[HSE06] orthorhombic GeAs₂ (germanium diarsenide) (Pbam, No. 55): computed band gap = 1.30 eV; vs experimental value: band gap = 1.06 eV (orthorhombic GeAs2 type)
[HSE06] RbPt2Se3 (R-3m): computed band gap = 1.72 eV
[r2SCAN] fergusonite LaNbO4 (C2/c): computed band gap = 4.32 eV; vs experimental value: band gap = 4.35 eV (monoclinic fergusonite, powder, UV-vis diffuse reflectance)
[HSE06] tetragonal Li₂CdGeTe₄ (I-42m, No. 121): computed band gap = 1.52 eV
[DD-r²SCANH] MgCrO4 (Cmcm): computed band gap = 5.09 eV
[HSE06+D3] rhombohedral As₂Se₃ (arsenic selenide) (R-3m, No. 166): computed band gap = 0.59 eV; vs experimental value: As2Se3 (amorphous): optical gap = 1.8 eV (300 K, optical absorption)
[r²SCAN+rVV10] monoclinic Pr₂OS₂ (P2₁/c, No. 14) (remark: 4f levels left out): computed band gap = 2.63 eV
[HSE06] monoclinic Ba₂Si₃O₈ (dibarium trisilicate) (P2₁/c, No. 14): computed band gap = 6.35 eV
[HSE06+D3] monoclinic Cu₂InSe₃ (Cc, No. 9): computed band gap = 0.00 eV
[HSE06+D3] orthorhombic CuInTeS (I2₁2₁2₁, No. 24): computed band gap = 1.01 eV
[HSE06] tetragonal SeO₂ (selenium(IV) oxide) (P4₂/mbc, No. 135): computed band gap = 5.07 eV
[HSE06] cubic AgAl₅S₈ (F-43m, No. 216): computed band gap = 2.41 eV